DFT results

Within PBE, GaInSc2N4 in I4/mmm is found to have a Hill shear modulus of 119.2 GPa, a Hill-averaged Young's modulus of 294.3 GPa and an excess enthalpy over a mechanical mixture of P4/mmm ScInN2 and P4/mmm ScGaN2 of 2.433 meV atom⁻¹. AuAg in P4/mmm was studied in MACE-MPA-0 (machine-learned potential), where its Hill shear modulus equals 26.34 GPa, its Hill-averaged Young's modulus equals 72.81 GPa, its frequency of the highest optical mode at Γ in the computed cell equals 141.0 cm^-1, its ΔE_mix vs. Fm-3m Ag and Fm-3m Au equals -56.11 meV atom⁻¹, its Voigt-Reuss-Hill Poisson ratio ν_VRH equals 0.382 and its v_L (polycrystal) equals 3.132 km/s. Within MACE-MPA-0 (machine-learned potential), ScY2Sb3 in Immm is found to have a Hill shear modulus of 36.38 GPa, a Hill-averaged Young's modulus of 90.77 GPa, a frequency of the highest optical mode at Γ in the computed cell of 193.8 cm^-1, an excess enthalpy over a mechanical mixture of Fm-3m YSb and Fm-3m ScSb of 17.81 meV atom⁻¹, a Voigt-Reuss-Hill Poisson ratio ν_VRH of 0.248 and a v_L (polycrystal) of 4.361 km/s. Within PET-MAD-S 1.6 (machine-learned potential), Sn2Zr2GeC3 in Cmm2 is found to have a Hill shear modulus of 34.59 GPa, a Hill-averaged Young's modulus of 93.91 GPa and a frequency of the highest optical mode at Γ in the computed cell of 608.2 cm^-1. NbCr5C6 in Pmmm was studied in PET-OMat-S (machine-learned potential), where its Hill shear modulus equals 143.1 GPa, its Hill-averaged Young's modulus equals 356.7 GPa and its frequency of the highest optical mode at Γ in the computed cell equals 725.3 cm^-1. Within MACE-MPA-0+D3(BJ) (machine-learned potential), Zr2TiHfO8 in C222 is found to have a Hill shear modulus of 39.45 GPa, a Hill-averaged Young's modulus of 109.6 GPa and an excess enthalpy over a mechanical mixture of I-4m2 HfZrO4 and I-4m2 TiZrO4 of 1.678 meV atom⁻¹. Within r2SCAN, Mg2SiO4 in Fd-3m is found to have a Hill shear modulus of 131.7 GPa, a Hill-averaged Young's modulus of 322.7 GPa, an elastic stiffness coefficient c11 of 352.2 GPa, an elastic stiffness coefficient c12 of 117.7 GPa, an elastic stiffness coefficient c44 of 142.3 GPa and a Voigt-Reuss-Hill Poisson ratio ν_VRH of 0.225. In the lab, it shows a shear modulus of 119 GPa (ringwoodite, anhydrous), a C11 of 327 GPa (ringwoodite (γ), single crystal, Brillouin scattering), a C12 of 112 GPa (γ, ringwoodite, spinel, 298 K) and a C44 of 126 GPa (single crystal, Brillouin scattering). In the lab, Mg2SiO4 (Pnma) shows a Young's modulus of 198 GPa (296 K, from the bulk modulus and Poisson's ratio measured by Chung). In the lab, Mg2SiO4 (orthorhombic, Pnma) shows a Poisson's ratio of 0.239 (polycrystal, 293 K). GaAl3N4 in P-43m was studied in r2SCAN, where its Hill shear modulus equals 124.2 GPa, its Hill-averaged Young's modulus equals 310.4 GPa, its excess enthalpy over a mechanical mixture of F-43m GaN and F-43m AlN equals 0.279 meV atom⁻¹, its Voigt-Reuss-Hill Poisson ratio ν_VRH equals 0.249, its H_V (empirical estimate) equals 18.76 GPa and its v_L (polycrystal) equals 9.611 km/s. diamond-cubic Ge in Fd-3m was studied in LDA, where its Hill shear modulus equals 55.31 GPa, its Hill-averaged Young's modulus equals 132.3 GPa, its elastic stiffness coefficient c11 equals 127.7 GPa, its elastic stiffness coefficient c12 equals 45.17 GPa, its elastic stiffness coefficient c44 equals 67.29 GPa and its Voigt-Reuss-Hill Poisson ratio ν_VRH equals 0.197. As measured, it has a shear modulus of 53.82 GPa (298 K, quasi-isotropic), a Young's modulus of 132 GPa, a C11 of 128.53 GPa (single crystal, 293 K, high purity), a C12 of 48 GPa (cubic, single crystal, 298 K), a C44 of 67 GPa (cubic, single crystal, 298 K, adiabatic) and a Poisson's ratio of 0.279. Within MACE-MPA-0 (machine-learned potential), TaNb2N3 in R32 is found to have a Hill shear modulus of 175.6 GPa, a Hill-averaged Young's modulus of 460.4 GPa and an excess enthalpy over a mechanical mixture of P-6m2 TaN and P-6m2 NbN of 2.989 meV atom⁻¹. Within optB88-vdW, rock-salt ZnO is found to have a Hill shear modulus of 92.20 GPa, a Hill-averaged Young's modulus of 240.6 GPa, an elastic stiffness coefficient c11 of 307.6 GPa, an elastic stiffness coefficient c12 of 154.0 GPa, an elastic stiffness coefficient c44 of 104.2 GPa and a Voigt-Reuss-Hill Poisson ratio ν_VRH of 0.305. Experimentally, ZnO (P63mc) has a Young's modulus of 123 GPa. Experimentally, ZnO (wurtzite, P63mc) has a Poisson's ratio of 0.357 (single crystal, 293 K, Hill average from single-crystal constants, ultrasonic pulse). Experimentally, ZnO (zincite, P63mc) has a shear modulus of 44.2 GPa (polycrystal, 298 K, 99% dense, ultrasonic interferometry). Within SevenNet-l3i5 (machine-learned potential), GaIn5PSb5 in Cm is found to have a Hill shear modulus of 15.32 GPa and a Hill-averaged Young's modulus of 40.75 GPa. Within PET-OMAD-S (machine-learned potential), beta-GaAlO3 is found to have a Hill shear modulus of 84.52 GPa, a Hill-averaged Young's modulus of 217.9 GPa and an excess enthalpy over a mechanical mixture of C2/m Ga2O3 and C2/m Al2O3 of 24.49 meV atom⁻¹. Within SevenNet-l3i5 (machine-learned potential), SnZnCdO4 in Imma is found to have a Hill shear modulus of 35.23 GPa, a Hill-averaged Young's modulus of 97.09 GPa and a frequency of the highest optical mode at Γ in the computed cell of 619.5 cm^-1. Within MACE-MPA-0 (machine-learned potential), TiNbCN in I-4m2 is found to have a Hill shear modulus of 177.7 GPa, a Hill-averaged Young's modulus of 444.0 GPa, a frequency of the highest optical mode at Γ in the computed cell of 665.9 cm^-1, an excess enthalpy over a mechanical mixture of P4/mmm NbTiN2 and P4/mmm NbTiC2 of -54.46 meV atom⁻¹, a Voigt-Reuss-Hill Poisson ratio ν_VRH of 0.249 and a v_L (polycrystal) of 8.955 km/s. In the lab, TiNbCN (alloy, Fm-3m) shows a Young's modulus of 460 GPa (sound velocity) and a Poisson's ratio of 0.22 (sound velocity). Within PET-MAD-S 1.6 (machine-learned potential), ZnHgCdMgS4 in P3 is found to have a Hill shear modulus of 18.71 GPa, a Hill-averaged Young's modulus of 50.89 GPa, a frequency of the highest optical mode at Γ in the computed cell of 371.6 cm^-1 and an excess enthalpy over a mechanical mixture of P3m1 MgCd2ZnS4 and P3m1 MgHg2ZnS4 of 0.077 meV atom⁻¹.